DFT results

Formula	Symmetry	Case	Theory	Remark	Result	expt.
NiRuCl6	-	two-dimensional structure, in-plane strain: -0.5%, biaxial	DFT-PBEsol	-	valence band maximum below the vacuum level 6.26 eV	-
Co2Al3	R-3m	-	DFT-PBEsol	-	net spin moment 0.22 μ_B/atom	-
Ni3Ga2Sb2	C2/m	+3% uniaxial strain along [100]	DFT-PBE	-	density of states N(E) averaged over approximately EF ± 0.2 eV 0.457 states/eV per atom; strain energy 5.040 meV/atom; stress along the uniaxial loading direction (positive for tension) 3.193 GPa	-
IrCoNiSi6	I4mm	-	MACE-MPA-0 (machine-learned potential)	-	volume 14.0 Å³/atom	-
NiPtSi2	P2_1	ε_biax = +3% in the (001) plane	DFT-PBEsol	-	cell parameter a 5.970 Å; b lattice parameter 5.551 Å; lattice constant c 6.575 Å; theoretical density 9.448 g cm⁻³; mean nearest-neighbour (NN) spacing 2.354 Å; minimum distance from Pt to its nearest neighbors 2.405 Å	-
In3Te2S	P-3m1	-0.75% biaxial strain in the (0001) plane	DFT-PBE	-	computed VBM–CBM gap 0.00 eV	-
WNbS3Te	P-6m2	-	DFT (LDA)	doubtful: it includes the strain energy of another functional's geometry	ΔEf -0.86 eV atom⁻¹	-
ordered Ta0.5Nb0.5Co2	R-3m	ε_biax = +4.5% in the (0001) plane	DFT-PBEsol	-	density of states N(E) averaged over approximately EF ± 0.4 eV 1.555 states/eV per atom; spin polarization near the Fermi level -13.14 %; largest on-site spin moment 0.791 μB; average in-plane stress (σxx + σyy)/2 (tensile > 0) 17.65 GPa	-
CoCu2	P-3m1	-	DFT-PBEsol	-	net spin moment 0.47 μ_B/atom	-
Mo3ZrSi4	Pmm2	-	DFT-PBEsol	doubtful	density of states N(E) averaged over approximately EF ± 0.2 eV 0.508 states/eV per atom	-
AlNiCoTi	P4mm	-	DFT (r2SCAN)	doubtful: it includes the strain energy of another functional's geometry	ΔEf -0.54 eV atom⁻¹	-
ordered In0.5Ga0.5Sb	P3m1	-	DFT-PBEsol	doubtful	elastic modulus C44 19.34 GPa; Poisson's ratio (Voigt–Reuss–Hill average) 0.281; Vickers hardness (empirical model) 3.555 GPa; isotropic aggregate VP 3.707 km s⁻¹; shear sound speed (polycrystalline) 2.045 km s⁻¹; elastic Debye temperature θD 214.7 K	-
HfTiO4	P21212	-3% biaxial strain in the (001) plane, other dimensions held	DFT-PBE	-	mean nearest-neighbour (NN) spacing 1.932 Å; minimum distance from O to its nearest neighbors 1.873 Å; maximum distance from O to its first-shell neighbors 2.158 Å	-
cinnabar-type HgSe	P3221	-	DFT (r2SCAN)	-	theoretical density 8.336 g cm⁻³; mean nearest-neighbour (NN) spacing 2.516 Å; lattice constant c 9.901 Å	HgSe (tiemannite, F-43m): density 8.239 g/cm³ (calculated from X-ray cell)
PtHfSi	F-43m	-	DFT-PBE	-	electron band mass 1.03 m_e	-
cubic TiBaO3	-	+1.5% equibiaxial strain in (110), other strain components zero	hybrid DFT (HSE06)	-	computed direct band gap 3.026 eV	unstrained TiBaO3 (Pm-3m): band gap 3.41 eV (thermal gap from high-temperature equilibrium conductivity (above 600 C), conductivity minimum vs PO2)
VNb2TaO8	Cmm2	-1% biaxial strain in the (001) plane	DFT-PBEsol	-	density of states N(E) averaged over approximately EF ± 0.4 eV 0.486 states/eV per atom; spin polarization near the Fermi level 29.17 %; largest on-site spin moment 1.957 μB; strain energy 2.635 meV/atom; average in-plane stress (σxx + σyy)/2 (tensile > 0) -3.385 GPa	-
TiTa5C6	Cmmm	-1.5% strain applied along the [100] axis	DFT-PBEsol	doubtful: the k-mesh, or the interpolation on it, may be too coarse	b lattice parameter 13.27 Å; minimum distance from Ta to its nearest neighbors 2.178 Å; maximum distance from Ta to its first-shell neighbors 2.255 Å	-
SnMgS2	-	two-dimensional structure, uniaxial strain of +2% parallel to the shortest primitive vector	PET-OMAD-S (machine-learned potential)	-	strain energy 0.951 meV/atom; 2D uniaxial stress σ (positive in tension) 0.484 N/m	-
CoCd2MgO4	Cm	-	DFT-PBEsol	-	cell parameter a 5.830 Å; b lattice parameter 3.373 Å; lattice constant c 11.14 Å; theoretical density 5.640 g cm⁻³; mean nearest-neighbour (NN) spacing 2.018 Å; ∠(a, c) of the conventional cell 90.23 °	-
Hf2Ti5N7	Immm	-2.4% biaxial strain in the (001) plane	GFN1-xTB (tight binding)	-	volume 9.3 Å³/atom	-
anatase HfO2	-	-	HSE06@PBE	-	computed direct band gap 6.558 eV	HfO2 (monoclinic, P21/c): smallest direct gap 5.61 eV (powder, 300 K, diffuse reflectance)
RuW	P-6m2	-	DFT-PBEsol	-	elastic modulus C13 185.3 GPa; elastic modulus C33 621.4 GPa; elastic modulus C44 119.6 GPa; Poisson's ratio (Voigt–Reuss–Hill average) 0.321; isotropic aggregate VP 5.556 km s⁻¹; shear sound speed (polycrystalline) 2.852 km s⁻¹	-
WC-type NbN	-	-	DFT-PBEsol	-	theoretical density 8.328 g cm⁻³; mean nearest-neighbour (NN) spacing 2.216 Å; cell parameter a 2.935 Å; lattice constant c 2.857 Å; minimum distance from Nb to any other atom 2.216 Å	a = 2.95, c = 2.772 Å (WC type, N-deficient, NbN0.80-NbN0.90); NbN (δ, cubic, B1 (rock-salt), Fm-3m): density 8.2 g/cm³ (directly measured density)